Simulation summary

Crystal; Space group; Case; measured; Method; Remark; Result
GaInPd₄Nb₂; Pmmm; strained +4.5% in shear between [001] and [100]; -; GAM; -; "density of states N(E) averaged over approximately EF ± 0.2 eV 0.730 states/eV per atom; strain energy Es 11.97 meV per atom; shear stress component 5.097 GPa"
Al₄Rh₂Mn; P4/mmm; lattice fixed to that of MnRh₂Cd₄; -; r²SCAN; -; "average nearest-neighbor distance 2.735 angstrom; average distance from the Al site to its 12 nearest neighbors 2.991 angstrom"
In₁₂C₂P₃N; P1; under biaxial strain of +2.4% in the (001) plane; -; LDA; -; density of states N(E) averaged over approximately EF ± 0.4 eV 0.285 states/eV per atom
SnPbO₂Br₂; P4mm; -; -; PBEsol; -; computed band gap 0.0 eV
BiMgSeS; R3m; -; -; PET-OMat-S (machine-learned potential); -; formation enthalpy -0.6 eV/atom
Pt₃V₂; Immm; (100)-plane biaxial strain: +3%, cell clamped out of plane; -; MACE-MPA-0 (machine-learned potential); -; "strain energy Es 40.26 meV per atom; average in-plane normal stress (+ tensile, − compressive) 13.63 GPa"
MgMnSe2; P-4m2; +1% biaxial strain in the (001) plane; -; PBEsol+SOC; -; magnetization M 1.2 μB per atom
Ta₂PbKO₆; Fm3̄m; -2% axial strain in the [110] direction; -; OFR2; -; density of states N(E) averaged over approximately EF ± 0.2 eV 0.242 states/eV per atom
Mn₂Fe₃; I4/mmm; -; -; r2SCAN+rVV10; doubtful: it includes the strain energy of another functional's geometry; formation enthalpy 0.2 eV/atom
RuCoCaGe₂; I4̄m2; +0.8% axial strain in the [001] direction; -; PBEsol; -; "density of states N(E) averaged over approximately EF ± 0.2 eV 0.608 states/eV per atom; strain energy Es 0.349 meV per atom; uniaxial stress (tension positive) 0.927 GPa"
Pb₂SSe; P3m1; -; -; PBEsol; -; formation enthalpy -0.4 eV/atom
Cu₃Ni₂; Immm; (100)-plane biaxial strain: +2%, cell clamped out of plane; -; AM05; -; "density of states N(E) averaged over approximately EF ± 0.2 eV 1.005 states/eV per atom; maximum spin magnetic moment on a single atom 0.148 μB"
Co₅Mo; Cmmm; under biaxial strain of -1.5% in the (100) plane; -; BEEF-vdW; -; magnetization M 0.8 μB per atom
RbGeCl₃; Cmcm; -; -; PBEsol; -; compression modulus 26 GPa
XeC₂O₄F₂; C2/m; -; -; HSE06+D3(BJ); -; computed band gap 4.9 eV
pyrochlore-type Sc₂Si₂O₇; -; -; Sc2Si2O7 (C2/m): volume 11.47 Å³/atom (diffraction); PBEsol; -; mean atomic volume 9 Å^3/atom
HfAlScMgO₆; R3; -; -; r²SCAN; -; "reciprocal of the direction-averaged inverse hole effective mass 1.538 m₀; Voigt–Reuss–Hill shear modulus 97.18 GPa; modulus of elasticity (Hill average) 249.6 GPa; elastic tensor component C11 357.1 GPa; elastic tensor component C12 152.6 GPa"
SnPb₅S₆; P2/m; P = 1.5 GPa; -; HSE06; -; computed band gap 0.4 eV
Pb3SnSeTe2S; Pmm2; -; -; GW (G0W0@HSE06); doubtful: the k-points may have missed a band edge, or a crossing of bands; computed smallest valence-to-conduction band gap at the same k-point 0.605 eV
C₅As₄; R3c; P = 6 GPa; -; AK13; -; computed band gap 0.0 eV
FeRh₄La₂As₃; P4̄m2; -; -; MACE-MPA-0 (machine-learned potential); -; "elastic tensor component C44 47.29 GPa; polycrystalline Poisson's ratio ν (Hill average) 0.356; polycrystalline longitudinal sound velocity 4.614 km/s; transverse wave speed cT in a polycrystalline solid 2.182 km/s; Debye characteristic temperature from elastic data 276.6 K"
HgZn4SeTe4; Cm; at 4.5 GPa; -; TASK; -; computed smallest valence-to-conduction band gap at the same k-point 1.819 eV
cubic CrCaO₃; -; -; -; optB88-vdW; not the ground state; computed band gap 0.0 eV
PSF3; Pmn21; at 2 GPa; -; HSE06+D3; -; electron effective mass m* 0.58 m₀
BiAuCs₂; Cmcm; -; -; GW (G0W0@PBEsol); -; computed band gap 1.4 eV
Ni₇Mo; Fm3̄m; (001)-plane biaxial strain: -4.5%, cell clamped out of plane; -; PBEsol; doubtful: the average over energy may be far from the value at the Fermi level itself, and can even change the other way; density of states N(E) averaged over approximately EF ± 0.2 eV 1.247 states/eV per atom
MnB; Cmcm; -; MnB (Pnma): volume 8.59 Å³/atom (300 K, diffraction); PBEsol; -; mean atomic volume 8 Å^3/atom
HfNb₂Pb₃O₉; P3̄m1; -; -; PBEsol; -; mean atomic volume 13 Å^3/atom
Zr₄N₅; C2/m; -; -; MACE-MPA-0 (machine-learned potential); -; mean atomic volume 13 Å^3/atom
PdPt₂La₃Mg₃; P6̄2m; -; -; PET-OMat-S (machine-learned potential); -; mean atomic volume 24 Å^3/atom
Zn₃HgSSe₃; Cm; (001)-plane biaxial strain: +2.4%, cell clamped out of plane; -; r²SCAN; -; "average nearest-neighbor distance 2.464 angstrom; shortest bond length from Zn to its first coordination sphere 2.374 angstrom; maximum first-shell Zn–neighbour separation r_max 2.519 angstrom"
C₇H₄BrNS; P2₁; P = 4.5 GPa; -; HSE06+D3; -; mean atomic volume 10 Å^3/atom